DFT-PBEsol predicts that BaScAgSe3 (space group P21/m) (-0.8% biaxial strain in the (001) plane) has a theoretical bandgap of 0.47 eV. PET-OMat-S+D3(BJ) (machine-learned potential) gives Te2Se (space group R3m) (+2.4% biaxial strain in the (0001) plane) an average volume per atom of 30.4 A^3/atom. r²SCAN+rVV10 predicts that SrMgSCl2 (space group P2/m, No. 10) has an average volume per atom of 24.5 A^3/atom. DFT-HSE06 gives Hf3ZrO8 (space group Pmmm, No. 47) a theoretical smallest direct gap of 5.108 eV. PET-OMat-S (machine-learned potential) gives In2Al2B3N7 (space group Imm2, No. 44) an average volume per atom of 9.6 A^3/atom. DFT (LDA) predicts that Au3CuSn3 (space group R-3, No. 148) has a theoretical bandgap of 0.00 eV. r²SCAN+rVV10 predicts that TaW2Se4Te2 (space group P3m1, No. 156) has an average DOS within approximately ±0.2 eV of the Fermi level of 0.522 states/eV per atom. DFT-PBEsol predicts that CaSn2 (space group R-3m, No. 166) has an average volume per atom of 30.5 A^3/atom. DFT-HSE06 gives K2MoO4 (space group Fd-3m, No. 227) an average volume per atom of 17.8 A^3/atom. Measurements on K2MoO4 (C2/m) find a volume of 18.21 Å³/atom (diffraction). DFT-HSE06 gives Sb3AlN2As2 (space group P3m1, No. 156) a theoretical bandgap of 0.46 eV. MS1 predicts that ferroelectric orthorhombic ZrO2 (+3% (010) biaxial strain) has a conduction-band effective mass of 1.35 m₀. DFT-PBEsol predicts that Sc2O3 (space group C2/m, No. 12) (shear strain of +2.4% between the [001] and [010] directions) has a conduction-band effective mass of 2.47 m₀.